Ca2NCl (calcium nitride chloride) (space group R-3m) / DFT-PBEsol / calculated E_g (direct): 2.242 eV
ZnO (space group F-43m), (110) surface, 4.8 Å film / HSE06@PBE / calculated E_g (direct): 3.181 eV [lab value: bulk ZnO (zinc blende, F-43m): band gap = 3.27 eV]
Al2CTe (space group R3m) / DFT-HSE06 / calculated E_g (direct): 1.101 eV
ordered Sn0.5Ge0.5O2(001) (space group P21/c), 5.1 Å thick film / DFT (LDA) / calculated E_g (direct): 0.942 eV
ordered ZnS0.25Se0.5Te0.25(11-20) (space group P3m1), 10.2 Å thick film / r2SCAN+rVV10 / calculated E_g (direct): 2.008 eV
ilmenite cadmium metastannate(11-20) (space group R-3), 8.2 Å thick film / PBE0 / calculated E_g (direct): 3.393 eV [lab value: bulk CdSnO3 (ilmenite, R-3): band gap = 3.07 eV]
stibnite antimony trisulfide (space group Pnma), 2D sheet, thickness of 2 layers / r2SCAN+D3(BJ) / calculated E_g (direct): 1.707 eV [lab value: bulk Sb2S3 (Pnma): smallest direct gap = 1.72 eV (single crystal, direct, optical absorption)]
β-germanium nitride(0001), 4.6 Å thick film / DFT-PBE / calculated E_g (direct): 0.375 eV
MgZn2S2Se(11-20) (space group P3m1), 3.9 Å thick film / DFT-PBEsol / calculated E_g (direct): 2.786 eV
InGaAsBi(11-20) (space group R3m), 6.6 Å thick film / HSE06+D4 / calculated E_g (direct): 0.816 eV
ferroelectric LiNbO3 (space group R3c), (11-20) surface, 7.8 Å film / HSE06@PBE / calculated E_g (direct): 4.918 eV [lab value: bulk LiNbO3 (R3c): smallest direct gap = 4.0 eV (single crystal, 298 K, direct transition)]
ordered Sn0.5Ge0.5(11-20) (space group P3m1), 4.3-Å-thick slab passivated with hydrogen / DFT-PBE / calculated E_g (direct): 1.979 eV
InGa2PAs2(100) (space group I-4m2), 8.1 Å thick film / DFT-PBEsol / calculated E_g (direct): 1.004 eV
Ge2BiSbTe5(010) (space group Cm), 12.1 Å thick film / HSE06@PBE / calculated E_g (direct): 1.018 eV
Hf2TiS6 (space group C2/m), 2D sheet, thickness of 2 layers / HSE03 / calculated E_g (direct): 1.174 eV
BiSbTe3 (space group R3m), 2D sheet, thickness of 2 layers / LDA (VWN) / calculated E_g (direct): 0.466 eV
ordered Mg0.5Cd0.5Se (space group I-42d) / PBE0@PBE / calculated E_g (direct): 3.147 eV
Al3PAs2 (space group I-4m2), (100) surface, 7.9 Å film / HSE06@PBE / calculated E_g (direct): 2.363 eV
Ta2O5 (space group Cmmm) / DFT-PBEsol / calculated E_g (direct): 2.722 eV [lab value: Ta2O5 (Amm2): band gap = 4.0 eV (powder, diffuse reflectance)]
InGaAlP3 (space group Cm) / HSE06@PBE / calculated E_g (direct): 2.411 eV
ordered Sn0.5Si0.5O2(010) (space group Cmmm), 6.4 Å thick film / DFT (LDA) / calculated E_g (direct): 1.647 eV
PbI2 (lead iodide) (space group P42/mnm), (001) slab, 11.8 Å thick film / HSE06@PBE / calculated E_g (direct): 2.587 eV [lab value: bulk PbI2 (P-3m1): band gap = 2.55 eV (a direct gap, at about 4 K, from the exciton series)]
AlSb (aluminum antimonide), thin (11-20)-oriented layer, ≈11-Å-thick layer / DFT-HSE06 / calculated E_g (direct): 1.942 eV
Cd2HgSTe2 (space group Imm2) / DFT-r2SCAN / calculated E_g (direct): 0.470 eV